double perovskite Ca2FeReO6 by r²SCAN → largest atomic moment 3.74 μB, magnetisation 0.00 T, lead of parallel spins over the best other order -79 meV per magnetic atom; vs measured: ordered moment = 4.2 μB (monoclinic double perovskite, low-temperature phase 2, for Fe, 2 K, neutron powder diffraction), saturation moment per atom = 0.22 μB (double perovskite, 4.2 K, at 5 T)
MgAl2O4 spinel (Fd-3m) by r²SCAN → net magnetic moment 0.00 μB/atom